Calculated properties

Q: What does PBEsol+DMFT give for Fe3Pt [P63/mmc, No. 194]?
A: The calculated band gap is 0.00 eV.

Task: estimate the GLLB-SC result for a Ge5Si(001) slab [C2/m, No. 12] (10.2 Å slab, dangling bonds saturated with H).
Answer: calculated band gap 1.86 eV

Task: estimate the HSEsol result for a RuRhAl2(110) slab [Fm-3m, No. 225] (6.3-Å-thick slab).
Answer: calculated band gap 0.00 eV

Task: estimate the HSE06 hybrid DFT result for a thin film exposing the (11-20) face of BaRhTeO6 (slab thickness of about 8 Å, surface indexed in the ordered cell).
Answer: calculated band gap 0.00 eV

Task: estimate the r²SCAN+D3(BJ) result for a 2D form of ordered W0.8Mo0.2S1.2Te0.8 [Cm, No. 8] (1 layer thick).
Answer: calculated band gap 1.50 eV

Task: estimate the PBEsol+D3 result for a Rb2CdF4(001) slab [I4/mmm, No. 139] (6.9-Å-thick slab).
Answer: calculated band gap 3.98 eV

Task: estimate the HSE06 hybrid DFT result for NaIn2I3 [Immm, No. 71].
Answer: calculated band gap 2.25 eV

Task: estimate the r²SCAN+rVV10 result for Rb2VSe5 [C2, No. 5] (remark: not the ground state).
Answer: calculated band gap 0.37 eV

Task: estimate the GW (G0W0 from r²SCAN) result for NaO [P63/mmc, No. 194].
Answer: calculated band gap 5.16 eV

Q: What does DFT (PBEsol) give for Nb3MoCoNiCu2 [Pmm2, No. 25]?
A: The calculated band gap is 0.00 eV.

Q: What does HSE06+D3(BJ) give for HfTi2Te2Se4 [C2/c, No. 15]?
A: The calculated band gap is 0.00 eV.

Task: estimate the HSE03 result for an ordered K0.5Na0.5GeAs(11-20) slab [P3m1, No. 156] (3.8-Å-thick slab).
Answer: calculated band gap 1.32 eV

Q: What does DFT-LDA give for a MgAg2SiS4(100) slab [I-42m, No. 121] (8.2-Å-thick slab)?
A: The calculated band gap is 0.65 eV.

Q: What does DFT (PBEsol) give for the (100) surface of Mg4Rh3Cu [I4/mmm] (6.6 Å film)?
A: The calculated band gap is 0.00 eV.

Q: What does HSE06 hybrid DFT give for a TaRh(001) slab [P4/nmm, No. 129] (17.9-Å-thick slab)?
A: The calculated band gap is 0.00 eV.
Experimentally, bulk TaRh (phase not stated) has a band gap of 0 eV (a metal, no gap).

Q: What does HSE06 hybrid DFT give for a Sr3PtGa3Ge2(10-10) slab [P-62m, No. 189] (6.2-Å-thick slab)?
A: The calculated band gap is 0.00 eV.

Q: What does HSE06 hybrid DFT give for a La6In2Al(10-10) slab [P-62m, No. 189] (14.6-Å-thick slab)?
A: The calculated band gap is 0.00 eV.

Task: estimate the PBEsol+DMFT result for the (110) surface of NdCrO4 [I41/amd] (5.1 Å film) (remark: 4f levels left out).
Answer: calculated band gap 0.00 eV

Q: What does HSE03 give for Ag3SiTe4 [Pmn21, No. 31]?
A: The calculated band gap is 0.00 eV.

Q: What does DFT (PBEsol) give for a CaMgAg5(100) slab [I-4m2, No. 119] (7.1-Å-thick slab)?
A: The calculated band gap is 0.00 eV.

Task: estimate the HSE06 hybrid DFT result for Ga2PAs [R-3m].
Answer: calculated band gap 1.10 eV
When Ga2PAs (alloy, F-43m) is measured, the band gap is 2.0 eV (300 K).

Q: What does HSE06 hybrid DFT give for a MgRuIrSn(110) slab [F-43m, No. 216] (6.7-Å-thick slab)?
A: The calculated band gap is 0.00 eV.

Q: What does HSE03 give for the (010) surface of ScInGa2N4 [C2/m] (6.3 Å film)?
A: The calculated band gap is 0.94 eV.

Q: What does HSE06 hybrid DFT give for CaMgAgAu4 [I-4m2, No. 119]?
A: The calculated band gap is 0.00 eV.

Task: estimate the HSE06 hybrid DFT result for the (100) surface of BaGaAlTe4 [P4/nbm] (12.6 Å film).
Answer: calculated band gap 2.17 eV

Q: What does HSE06 hybrid DFT give for ordered ZnSnAs1.5Sb0.5 [P1, No. 1]?
A: The calculated band gap is 0.50 eV.

Q: What does r²SCAN+SOC give for CaCuSb [P63/mmc, No. 194]?
A: The calculated band gap is 0.00 eV.

Q: What does rVV10 give for Ag2TcBr6 [R-3, No. 148]?
A: The calculated band gap is 0.00 eV.

Q: What does HSE06 hybrid DFT give for a Nb2ZnAl3(10-10) slab [P63/mmc, No. 194] (8.9-Å-thick slab)?
A: The calculated band gap is 0.00 eV.

Q: What does HSE06 hybrid DFT give for a Nb2VWC3(11-20) slab [R3m, No. 160] (7.7-Å-thick slab)?
A: The calculated band gap is 0.00 eV.

Task: estimate the DFT-LDA result for CaLaNi4Ge2 [P-6m2, No. 187].
Answer: calculated band gap 0.00 eV

Q: What does r2SCAN meta-GGA give for Pb2SnMgS4 [P-1, No. 2]?
A: The calculated band gap is 0.63 eV.